We ran EAM (force field) on B2 NiAl (Pm-3m) (-1% uniaxial deformation along [110]) and found that its volume per atom is 11.3 A^3/atom. When unstrained NiAl (Pm-3m) is measured, the volume is 11.96 Å³/atom (diffraction).
We ran DFT (PBEsol) on Ta3Co3Ge2Si (P-6) and found that its volume per atom is 13.6 A^3/atom.